In experiments on Si3N4 (Fd-3m), the bulk modulus is 317 GPa (room-temperature compression curve).
Q: What does vdW-DF-cx give for gamma-trisilicon tetranitride [#227]?
A: The K0 is 283 GPa.

Q: What does GFN1-xTB (tight binding) give for monoclinic AlGa6InP8 [#6] (+0.8% [010] uniaxial strain)?
A: The atomic volume is 22.7 Å^3/atom.

Task: estimate the HSE06@PBE result for rhombohedral As2F12LiNa [#166] (under 4.5 GPa).
Answer: calculated min. direct gap 7.529 eV

Task: estimate the r²SCAN+rVV10+SOC result for TaNbCo3Cu3 [P-6m2].
Answer: calculated band gap 0.00 eV

Task: estimate the PBEsol result for monoclinic Hf2IrSi8Ti5 [#6] ((010) in-plane biaxial strain of +3.6%).
Answer: atomic volume 15.5 Å^3/atom

Q: What does HSE06@PBE give for y-YDS?
A: The calculated band gap is 7.08 eV.

Task: estimate the PBEsol result for Pb2SnTiO6 [P4mm] (remark: doubtful: it includes the strain energy of another functional's geometry).
Answer: enthalpy of formation -1.90 eV per atom

Task: estimate the PBEsol result for a two-dimensional crystal of S5SeTi3.
Answer: mean NN distance 2.411 Å, distance between the outermost atomic planes 3.020 Å, a-axis lattice constant 5.825 Å and avg. NN distance at the Ti site (6 neighbors) 2.424 Å

Task: estimate the PBE0@PBE result for rhombohedral CdO3P [#146] (+2.4% [0001] uniaxial strain).
Answer: calculated band gap 3.01 eV

Task: estimate the PET-OMat-S (machine-learned potential) result for tetragonal Ge3Si3TaW2 [#107] (remark: without LO-TO splitting).
Answer: highest optical phonon frequency at Γ 394 cm^-1

Task: estimate the MACE-MPA-0 (machine-learned potential) result for orthorhombic CaO6SnSrTi [#25].
Answer: lowest Γ-point phonon frequency excluding acoustic modes (imaginary reported as negative) -70.69 cm^-1

Q: What does r2SCAN give for Ti3Pt [Pm-3n] (+1.5% uniaxial strain along [111])?
A: The density of electronic states g(E) within roughly 0.2 eV on either side of the Fermi level is 1.164 states/eV per atom.